DFT results

compound, space group, case, theory, calculated energy band gap [eV], lab value
germanium(IV) oxide, -, "(001)-cut slab, around 7 Å in thickness", PBE, 0.5, -
zinc-blende cadmium(II) telluride, "F-43m, cubic", -, HSEsol, 1.3, band gap 1.44 eV
lanthanum yttriate, "P-3m1, trigonal", -, PBE, 3.9, -
rock-salt lithium chloride(001) surface, "Fm-3m, cubic", slab thickness = 10.3 Å, HSE06, 7.0, "bulk LiCl (NaCl structure, Fm-3m): band gap 9.5 eV (approximate value)"
KO3Br(11-20) surface, "R3m, rhombohedral", slab thickness = 14.8 Å, HSEsol, 5.3, -
ZnZrHf(110) surface, "I4mm, tetragonal", slab thickness = 11.4 Å, PBEsol, 0.0, -
paraguanajuatite (dibismuth triselenide), -, "nanosheet, 3-layer stack", HSE06@PBE, 0.7, "Bi2Se3 (tetradymite-type layered, R-3m): optical gap 0.63 eV (few layers, film, 3 layers, optical absorption)"
wurtzite aluminium arsenide(11-20) surface, -, slab thickness = 8.1 Å, r²SCAN, 2.1, bulk AlAs (F-43m): band gap 2.15 eV (300 K)